Calculated properties

IrAl$_{2}$BiO$_{8}$ in Cmmm, keeping the IrIn$_{2}$BiO$_{8}$ lattice by r2SCAN -> mean distance to the nearest neighbour 2.043 Å, mean distance from the Al site to its 6 nearest neighbours 2.073 Å
Zr$_{3}$PtNiAgAl$_{3}$ in P$\bar{6}$2m by MACE-MPA-0 (machine-learned potential) -> shear modulus (Hill average) 42.11 GPa, Young's modulus (Hill average) 113.3 GPa, highest zone-centre vibration of the computed cell 324.0 cm⁻¹, energy relative to the P-6 order 5.387 meV/atom, Poisson's ratio (Hill average) 0.345, longitudinal speed of sound in a polycrystal 4.883 km/s
LaNiAl in C2/m by HSE06 -> formation energy -0.6 eV/atom
wurtzite cadmium(II) sulfide, uniaxial [1$\bar{1}$00] strain of +0.5% by HSE06 -> volume 26 Å³/atom [lab value: unstrained CdS (P63mc): volume = 25.12 Å³/atom (diffraction)]
RhAgF6 in R-3 by SevenNet-0 (machine-learned potential) (remark: doubtful: it relaxed to a cell whose proportions differ from the given one's by over 8%) -> bulk modulus 14 GPa
CaAgTeBr in R$\bar{3}$m by rMS-RPBEl -> hole mass (harmonic mean over directions) 0.546 m_e
Pd$_{2}$Ni$_{3}$GeSi$_{3}$ in Amm2 by HSE06 (remark: doubtful) -> density of states within about 0.2 eV of the Fermi level 0.221 states/eV per atom
BaMgCu$_{2}$P$_{2}$ in P$\bar{3}$m1, (10$\bar{1}$0)-plane biaxial strain: -1.5% by SevenNet-0 (machine-learned potential) -> volume 19 Å³/atom
IrHgSe4 in P2/m, on the lattice of IrHgS4 by r2SCAN -> density of states within about 0.2 eV of the Fermi level 0.406 states/eV per atom
NbAl$_{6}$ in C2/m, uniaxial [001] strain of +1.6% by r2SCAN -> lattice constant a 9.516 Å, lattice constant b 2.835 Å, lattice constant c 8.695 Å, density 3.666 g/cm³, mean distance to the nearest neighbour 2.769 Å, shortest distance from Nb to its first shell of neighbours 2.821 Å
VFeCoNi in Pmmm by MACE-MPA-0 (machine-learned potential) -> formation energy -0.2 eV/atom
TlInCuCl$_{2}$Br$_{2}$ in Cmcm by HSE06 -> density of states within about 0.4 eV of the Fermi level 0.346 states/eV per atom
K$_{3}$NiO$_{2}$ in P4$_{2}$/mnm, (110)-plane biaxial strain: -3% by PBEsol (remark: doubtful: the average over energy may be far from the value at the Fermi level itself, and can even change the other way) -> density of states within about 0.4 eV of the Fermi level 0.470 states/eV per atom
Y$_{2}$Rh$_{5}$P$_{2}$ in P4/mmm by PET-OMat-S (machine-learned potential) (remark: without LO-TO splitting) -> highest zone-center phonon 387 cm-1
LaCuO$_{3}$ in Ama2 by WC (remark: doubtful: it includes the strain energy of another functional's geometry) -> formation energy -2.1 eV/atom
MoPd in R$\bar{3}$m by WC (remark: doubtful: it includes the strain energy of another functional's geometry) -> energy relative to the Pmma structure 122.0 meV/atom